Calculated properties

Calculations on TiSiC2 (space group R3m) with PET-MAD-S 1.6 (machine-learned potential) yield a bulk modulus of 181 GPa.

Calculations on trigonal Se (space group P3221) with PBE (remark: doubtful: it relaxed to a cell whose proportions differ from the given one's by over 8%) yield a bulk modulus of 10 GPa. Experimentally, it has a bulk modulus of 9.1 GPa (hexagonal, 298 K).

With PBE, we obtain for TaAs (space group I41md) a bulk modulus of 176 GPa.

With PET-MAD-S 1.6 (machine-learned potential), we obtain for MgZnO2 (space group R-3m) a bulk modulus of 170 GPa.

Calculations on BaSnO2S (space group P4/mmm) with SevenNet-0 (machine-learned potential) yield a bulk modulus of 101 GPa.

Calculations on Al3NPAs (space group P3m1) with MACE-MPA-0 (machine-learned potential) yield a bulk modulus of 96 GPa.

Calculations on CoIrSi2 (space group P21) with MACE-MPA-0 (machine-learned potential) yield a bulk modulus of 268 GPa.

With PBEsol, we obtain for ScGaN2 (space group P4/mmm) a bulk modulus of 211 GPa.

With PET-OMat-S (machine-learned potential), we obtain for NbN (space group Fm-3m) a bulk modulus of 269 GPa. Measurements on NbN (Fm-3m) find a bulk modulus of 348 GPa.

Calculations on Ag2Hg (space group P63/mmc) with PET-OMAD-S (machine-learned potential) yield a bulk modulus of 95 GPa.

Calculations on Ge5Si9 (space group Cm) with Tersoff (force field) yield a bulk modulus of 89 GPa.

Calculations on Ni3WO6 (space group R3) with PET-OMat-S (machine-learned potential) yield a bulk modulus of 162 GPa.

Calculations on GaAs with PBEsol yield a bulk modulus of 70 GPa. Measurements on it find a bulk modulus of 75.3 GPa (293 K).

Calculations on Ga3AlPBi3 (space group Cm) with PET-OMAD-S (machine-learned potential) yield a bulk modulus of 46 GPa.

With PET-OMat-S (machine-learned potential), we obtain for TiTaRu2 (space group P4/mmm) a bulk modulus of 225 GPa.

Calculations on cubic AlP with PBE yield a bulk modulus of 82 GPa. Measurements on it find a bulk modulus of 95 GPa.

With MACE-MPA-0 (machine-learned potential), we obtain for In2GaAs3 (space group P3m1) (at the lattice parameters of In2GaP3) a bulk modulus of 86 GPa.

With SevenNet-0 (machine-learned potential), we obtain for KLaZr2O6 (space group Pmm2) a bulk modulus of 127 GPa.

With PBE, we obtain for HgZn3Se2Te2 (space group P3m1) a bulk modulus of 45 GPa.

With PBEsol, we obtain for Au (space group Fm-3m) a bulk modulus of 173 GPa. When it is measured, the bulk modulus is 180 GPa (fcc).

With LDA, we obtain for arsenolite (As2O3) (space group Fd-3m) a bulk modulus of 22 GPa. When it is measured, the bulk modulus is 7 GPa (synchrotron powder XRD equation of state).

Calculations on Zn2CdHgS4 (space group P-42m) with Stillinger-Weber (force field) yield a bulk modulus of 76 GPa.

With PBEsol, we obtain for SrTaNO2 (space group Pmc21) a bulk modulus of 170 GPa.

Calculations on InB3P4 (space group P-43m) with PET-MAD-S 1.6 (machine-learned potential) yield a bulk modulus of 130 GPa.